formula, space group, theory, B0 [GPa], experiment
MoSiC2, P63mc, PBEsol, 224, -
Si9C, Imm2, Tersoff (force field), 110, -
SnGeSi6O16, C2, PBEsol, 13, -
AsPI6, R3, PBE+D3(BJ), 15, -
Co5AgPd, P21/m, EAM (force field), 168, -
ordered GaTe0.5Se0.5, P-6m2, MACE-MPA-0+D3(BJ) (machine-learned potential), 31, -
α-Sn, Fd-3m, LDA, 46, bulk modulus = 43 GPa (diamond cubic (alpha))
Ni2GaSb, Pmn21, PET-OMat-S (machine-learned potential), 99, -
Ga2AsBi, P3m1, PET-OMat-S (machine-learned potential), 43, -
Ca6N2BiSb, Fm-3m, PBE, 56, -
Nb2Cr2CN, P21/m, MACE-MPA-0 (machine-learned potential), 300, -
Cs2Rb2Au7Sn2, R3m, PET-OMat-S (machine-learned potential), 32, -
Ga3Al2NP4, R3m, PET-OMat-S (machine-learned potential), 83, -
Zn3SnTe4, Pm-3m, PET-MAD-S 1.6 (machine-learned potential), 55, -
BiSb3Se2Te4, Cm, PBEsol, 34, -
Ga2LuAlO6, R3, MACE-MPA-0 (machine-learned potential), 184, -
ordered Ge0.25Si0.75, Cm, GFN1-xTB (tight binding), 81, -
ordered Al0.5Ga0.5H3, Imma, PBE+D3, 33, -
CoPtPdNi, P4mm, EAM (force field), 196, -
CoNiB2, Pmc21, PET-OMat-S (machine-learned potential), 279, -
CuInSSe, R3m, PET-MAD-S 1.6 (machine-learned potential), 56, -
ScInCd2Al2O8, Pm, MACE-MPA-0 (machine-learned potential), 146, -
Sn3SiGe8, P31m, MACE-MPA-0 (machine-learned potential), 62, -
Hf3VO8, Cm, PET-OMat-S+D3(BJ) (machine-learned potential), 158, -